crystal & symmetry & theory & volume [Å³/atom] & lab value \\
\hline
monoclinic Ta$_{7}$VCr$_{2}$Rh$_{2}$ & No. 8 & DFT-HSE06 & 15.8 & - \\
orthorhombic Co$_{5}$Al$_{5}$Ga & No. 44 & DFT-PBEsol & 12.1 & - \\
monoclinic Y$_{4}$N$_{2}$STe$_{2}$ & No. 12 & DFT-PBEsol & 23.4 & - \\
tetragonal LaSnSe & No. 139 & PET-OMAD-S (machine-learned potential) & 27.7 & - \\
monoclinic W$_{3}$Se$_{2}$S$_{3}$Te & No. 8 & r2SCAN+D3(BJ) & 20.1 & - \\
hexagonal YIrBi & No. 189 & DFT-r2SCAN & 22.4 & - \\
BaPd2Cd & Pmmn & PET-OMat-S (machine-learned potential) & 26.5 & - \\
La4Al3GaO12 & P-1 & MACE-MPA-0 (machine-learned potential) & 11.4 & - \\
rhombohedral yttrium sesquiselenide (Y$_{2}$Se$_{3}$) & No. 167 & DFT-HSE06 & 28.7 & - \\
tetragonal Hf$_{2}$TiRh$_{3}$ & No. 123 & DFT-r2SCAN & 16.3 & - \\
monoclinic Mg$_{5}$RhHg & No. 12 & PET-OMAD-S (machine-learned potential) & 19.9 & - \\
monoclinic RhPtAg & No. 10 & DFT-PBEsol & 14.9 & - \\
monoclinic gadolinium digermanate (Gd$_{2}$Ge$_{2}$O$_{7}$) & No. 12 & SevenNet-0 (machine-learned potential) & 15.0 & Gd2Ge2O7 (P1): volume 13.02 Å³/atom (diffraction) \\
tetragonal CsNaPo & No. 129 & PET-MAD-S 1.6 (machine-learned potential) & 42.5 & - \\
Ti2RhPtCu2Al2 & P-4m2 & PET-OMat-S (machine-learned potential) & 14.3 & - \\
triclinic LaSeO$_{3}$F & No. 2 & DFT-PBEsol & 19.1 & - \\